Computed values

At the DFT (PBEsol) level, Ca6HfSe6S2 in I4/mmm shows a volume of 25.7 Å^3/atom. At the SevenNet-l3i5 (machine-learned potential) level, AlLaMgNi in Cmc21 shows a volume of 20.7 Å^3/atom. At the r2SCAN+rVV10 level, STa3Te7W in Cm shows a volume of 25.9 Å^3/atom. At the DFT (PBEsol) level, ordered K0.25Na0.75H in Pm-3m shows a volume of 16.1 Å^3/atom. At the r2SCAN meta-GGA level, Ni4Pd3PtSn8 in I4mm shows a volume of 18.0 Å^3/atom. According to r2SCAN meta-GGA, InLaSe2TeZn in Pm has a volume of 32.4 Å^3/atom. As measured, Mg2V2O7 (P-1) has a volume of 12.13 Å³/atom (diffraction). At the HSE06 hybrid DFT level, magnesium pyrovanadate in C2/m shows a volume of 12.1 Å^3/atom. Measurements on KZn4P3 (R-3m) find a volume of 20.19 Å³/atom (200 K, diffraction). At the HSE06 hybrid DFT level, KZn4P3 in R-3m shows a volume of 20.3 Å^3/atom.